Calculated properties

Q: What does DFT-r2SCAN give for SnSi3C4 in No. 160?
A: The theoretical lowest direct band-gap energy E_dir is 2.363 eV.

Q: What does vdW-DF-C09 give for the (010) surface of TaTiO4 in Cmmm (6.8 Å film) (remark: doubtful: it includes the strain energy of another functional's geometry)?
A: The γ_surf is 0.87 J/m².

Task: estimate the DFT-PBEsol result for a neutral tin vacancy (VSn) in C15b Laves phase MgCu4Sn (supercell size: 24 atoms).
Answer: electronic density of states near the Fermi level (within about 0.4 eV) 0.333 states/eV per atom

Task: estimate the CHGNet 0.3.0 (machine-learned potential) result for the (110) Heusler MnNi2Al surface (thickness t = 8.1 Å).
Answer: γ_surf 1.14 J/m²

Task: estimate the HSE06@PBE result for GaB3N3As in Cm.
Answer: theoretical electronic band gap 1.24 eV

Q: What does optB88-vdW give for the (11-20) surface of hcp Hf in P63/mmc (4.8 Å film)?
A: The workfunction is 2.91 eV.
In the lab, Hf (P63/mmc) shows a work function of 3.53 eV (thermal work function, thermionic).

Task: estimate the DFT-PBEsol result for potassium aluminum tetrafluoride in No. 127.
Answer: ΔE_f -3.33 eV atom⁻¹

Task: estimate the DFT-PBE result for a neutral titanium vacancy (VTi) (6-fold site) in titania(B) in No. 12 (O-rich limit, 36-atom supercell).
Answer: ΔE_f 6.31 eV

Task: estimate the PW91 result for a bromine-on-selenium substitution (BrSe) in In3Ga2Te3Se2 in No. 12 (x_Br = 16.7%).
Answer: electronic density of states near the Fermi level (within about 0.4 eV) 0.438 states/eV per atom

Q: What does DFT-PBE give for the (11-20) Zn2SSe surface in No. 156 (thickness t = 7.9 Å)?
A: The average nearest-neighbor distance is 2.336 angstrom, the distance between the top and bottom atomic planes of the slab is 6.474 angstrom and the shortest interatomic distance d_min is 2.269 angstrom.

Q: What does DFT-r2SCAN give for the (110) inverse Heusler Mn2CoSi surface (thickness t = 7.9 Å)?
A: The net magnetization is 2.03 Bohr magnetons per atom.

Q: What does DFT (LDA) give for a sheet of Hf2ZrSe4STe (remark: doubtful: the gap is so narrow that the bands may be crossed or inverted)?
A: The theoretical electronic band gap is 0.09 eV.

Q: What does PBE+D3(BJ) give for the (10-10) CuBi surface in No. 194 (thickness t = 15.0 Å) (remark: doubtful: it includes the strain energy of another functional's geometry)?
A: The γ_surf is 0.91 J/m².

Task: estimate the DFT-PBEsol result for Ga2Al2BiAs3 in No. 42.
Answer: density 5.222 g/cm³, average nearest-neighbor distance 2.495 angstrom, unit-cell edge length a 8.268 angstrom, lattice parameter b 8.277 angstrom, c 11.66 angstrom and average distance from Bi to its 4 nearest neighbors 2.679 angstrom

Q: What does DFT-PBE give for the (100) WPt3 surface in No. 139 (thickness t = 7.8 Å)?
A: The electronic density of states near the Fermi level (within about 0.2 eV) is 0.641 states/eV per atom.

Q: What does revPBE give for the (110) surface of rock-salt ScBi in Fm-3m (12.6 Å film) (remark: doubtful: it includes the strain energy of another functional's geometry)?
A: The γ_surf is 0.78 J/m².

Q: What does DFT-PBE give for Rb6PAs in P-6m2?
A: The unit-cell edge length a is 6.102 angstrom, the c is 10.75 angstrom, the density is 2.964 g/cm³, the average nearest-neighbor distance is 3.521 angstrom and the shortest interatomic distance d_min is 3.498 angstrom.

Task: estimate the DFT-HSE06 result for a two-dimensional crystal of HfZrSe2Te2 (remark: doubtful: it includes the strain energy of another functional's geometry).
Answer: alloy formation energy referenced to the corresponding HfSeTe and ZrSeTe sheets -0.342 meV/atom

Q: What does revPBE give for the (10-10) hexagonal close-packed palladium surface (thickness t = 14.1 Å) (remark: doubtful: it includes the strain energy of another functional's geometry)?
A: The γ_surf is 1.20 J/m².
In experiments on Pd (fcc, Fm-3m), the mean surface energy is 2.1 J/m².

Task: estimate the DFT-PBEsol result for a neutral P vacancy (site 3 of 4) in In3Al3P4As2 in Cm (36-atom cell).
Answer: mean radial displacement of the defect's first coordination shell (positive outward) -0.234 angstrom and maximum displacement of a host atom from its unrelaxed position 0.428 angstrom

Q: What does DFT (LDA) give for HfNbCN in No. 160?
A: The unit-cell edge length a is 3.146 angstrom and the c is 15.51 angstrom.

Q: What does MACE-MPA-0 (machine-learned potential) give for the (010) surface of Ga3AsSb2 in Imm2 (19.3 Å film)?
A: The γ_surf is 0.41 J/m².

Q: What does revPBE give for a two-dimensional crystal of SnBiSbTe4?
A: The electron affinity (EA) is 4.30 eV.

Q: What does DFT-r2SCAN give for a neutral V-on-P antisite in ZrVP in Pnma (24-atom cell)?
A: The mean radial displacement of the defect's first coordination shell (positive outward) is 0.030 angstrom and the maximum displacement of a host atom from its unrelaxed position is 0.088 angstrom.

Task: estimate the MACE-MPA-0+D3(BJ) (machine-learned potential) result for SiC in P-6m2.
Answer: volume per atom 10.6 Å³ per atom
In experiments on SiC (R3m), the volume is 10.35 Å³/atom (diffraction).

Task: estimate the DFT-PBEsol result for the (001) potassium chloride surface (thickness t = 12.5 Å).
Answer: electron affinity (EA) 1.21 eV
Measurements on KCl (Fm-3m) find an electron affinity of 0.6 eV (published photoelectric threshold minus luminescence-excitation gap).

Task: estimate the DFT-r2SCAN result for a two-dimensional crystal of Al5GaSe6 (remark: doubtful).
Answer: electron affinity (EA) 3.62 eV

Task: estimate the WC result for a neutral Nb vacancy (next to 2 C and 4 N) in Nb4CN3 in Fmm2 (24-atom cell, from the pure elements) (remark: doubtful: it includes the strain energy of another functional's geometry).
Answer: ΔE_f 4.41 eV

Task: estimate the PET-OMAD-S (machine-learned potential) result for VW2 in No. 69.
Answer: Hill shear modulus 96.48 GPa, modulus of elasticity (Hill average) 257.0 GPa, ν (Hill average) 0.332, aggregate compressional wave velocity V_P 4.957 km s⁻¹, shear sound speed (polycrystalline) 2.487 km s⁻¹ and elastic-constant Debye temperature T_D 337.8 K

Task: estimate the DFT-PBEsol result for Sr2CuO4 in No. 139.
Answer: volume per atom 12.8 Å³ per atom

Q: What does rev-vdW-DF2+U give for the (11-20) CdZnSeTe surface in No. 160 (thickness t = 8.6 Å)?
A: The electron affinity (EA) is 4.16 eV.

Task: estimate the DFT-PBE result for the (11-20) InAlN2 surface in No. 156 (thickness t = 8.3 Å) (remark: doubtful: it includes the strain energy of another functional's geometry).
Answer: γ_surf 1.25 J/m²